Simulation summary

Q: What does r2SCAN+rVV10 give for orthorhombic As1 Ca1 Li1 [Pnma]?
A: The elongation of the Wulff polyhedron is 1.01, the flatness of the Wulff construction is 1.02, the area fraction of the dominant facet family in the Wulff shape is 23 %, the mean specific surface energy of the Wulff polyhedron is 0.973 J/m2, the E_form (5 nm NP) is -1.085 eV per atom and the Wulff crystal sphericity is 0.96.

Task: estimate the r2SCAN meta-GGA result for the (110) face of cubic N1 Th3 Y1 [Pm-3m].
Answer: surface formation energy 1.2 J/m2

Task: estimate the HSE06 hybrid DFT result for trigonal Ge1 La1 O6 Sb1 [P312].
Answer: calculated direct band gap 5.80 eV, calculated band gap in the presence of spin-orbit coupling 5.61 eV, ρ 6.00 g cm⁻³ and formation energy ΔE_cp relative to the most competing phases -42 meV per atom

Task: estimate the HSE06 hybrid DFT result for cubic Be1 Te4 Zn3 [P-43m].
Answer: calculated direct band gap 2.79 eV and calculated band gap in the presence of spin-orbit coupling 2.46 eV

Q: What does r2SCAN meta-GGA give for orthorhombic Ir1 P1 Zr1 [Pnma]?
A: The net spin moment is 0.0 μB/atom.

Task: estimate the r2SCAN meta-GGA result for monoclinic As1 Cu3 S1 Se3 [Cm].
Answer: meta-GGA (r2SCAN) adsorption energy for *H -0.36 eV, E_ads of CH3 (r2SCAN) 0.27 eV and r2SCAN adsorption energy of H relative to that of CH3 -0.63 eV

Task: estimate the r2SCAN meta-GGA result for tetragonal Au2 In1 Mg7 [I4/mmm].
Answer: bulk modulus 55 GPa

Q: What does r2SCAN meta-GGA give for triclinic Be8 Ni1 S16 Zn7 [P1]?
A: The calculated band gap is 1.2 eV.

Task: estimate the r2SCAN meta-GGA result for trigonal C1 N1 Ti6 [P-31c].
Answer: elongation of the Wulff polyhedron 1.02, flatness of the Wulff construction 1, area fraction of the dominant facet family in the Wulff shape 36 %, mean specific surface energy of the Wulff polyhedron 2.304 J/m2, E_form (5 nm NP) -0.519 eV per atom and Wulff crystal sphericity 0.95

Q: What does r2SCAN meta-GGA give for the (110) face of tetragonal Ag2 Ga1 In1 Te4 [I-4]?
A: The surface formation energy is 0.3 J/m2.

Q: What does HSE06 hybrid DFT give for monoclinic Au1 Ca4 O32 V8 Zr3 [Cm]?
A: The calculated band gap is 1.3 eV.

Q: What does HSE06 hybrid DFT give for La3Mn2Sb3O14 [R-3m] (remark: the magnetic order is undecided)?
A: The net spin moment is 0.0 μB/atom.

Q: What does DD-r2SCANH with spin-orbit coupling give for orthorhombic O20 Sn7 Ti3 [Cmmm]?
A: The calculated band gap is 4.5 eV.

Task: estimate the HSE06 hybrid DFT result for orthorhombic Ba2 In1 Se5 Sm1 [Cmc21] (remark: 4f levels left out).
Answer: calculated direct band gap 1.97 eV and calculated band gap in the presence of spin-orbit coupling 1.87 eV

Task: estimate the RPBE result for the (0001) face of hexagonal N2 Ti4 Zn1 [P63/mmc].
Answer: RPBE-calculated nitrogen adsorption energy ΔE_N* -2.26 eV

Task: estimate the an optimally tuned hybrid with spin-orbit coupling result for monoclinic Mo4 O15 Y2 [P21/c].
Answer: calculated band gap 5.7 eV
When Mo4 O15 Y2 (P21/c) is measured, the optical gap is 3.5 eV (roughly, from a Tauc plot for an indirect gap, at an unstated temperature, by diffuse reflectance, on a powder).

Task: estimate the the study of doping limits (r2SCAN, against HSE06's band edges) result for orthorhombic As3 Ge3 Rb1 [Pnma].
Answer: n-type dopability limit below the conduction-band minimum (CBM) 0.55 eV, E_pin(p-type) − E_VBM 0.46 eV and lower of the two doping limits, each measured into the gap from its band edge 0.46 eV

Q: What does r2SCAN meta-GGA give for Mo3P [I-42m]?
A: The volume is 14 Å³ per atom.
Experimentally, it has a volume of 14.46 Å³/atom (173 K, diffraction).

Task: estimate the HSE06+D3 result for AgZnGaS3 [Cm].
Answer: net spin moment 0.0 μB/atom

Task: estimate the DFT-LDA result for cubic Co1 In1 La4 [F-43m].
Answer: enthalpy of formation -0.3 eV per atom

Q: What does r2SCAN+U give for ScCr(BO3)2 [R-3] (remark: the magnetic order is undecided)?
A: The site magnetic moment (max.) is 2.48 Bohr magnetons, the net magnetization is 0.37 T and the energy gain of the FM state over the most stable alternative spin configuration is 0.0 meV per magnetic atom.

Q: What does r2SCAN+rVV10 give for Hg8Cd7VTe8S8 [P1]?
A: The ρ is 6.56 g cm⁻³, the formation energy ΔE_cp relative to the most competing phases is 134 meV per atom and the cohesive energy is 2.40 eV per atom.

Q: What does r2SCAN+rVV10 give for the (31-3) face of monoclinic Ag1 Cd2 In1 S4 [Cm]?
A: The surface formation energy is 0.6 J/m2.

Task: estimate the r2SCAN meta-GGA result for hexagonal B6 Mg1 Nb2 [P6/mmm].
Answer: shear modulus G 233 GPa and elastic modulus 533 GPa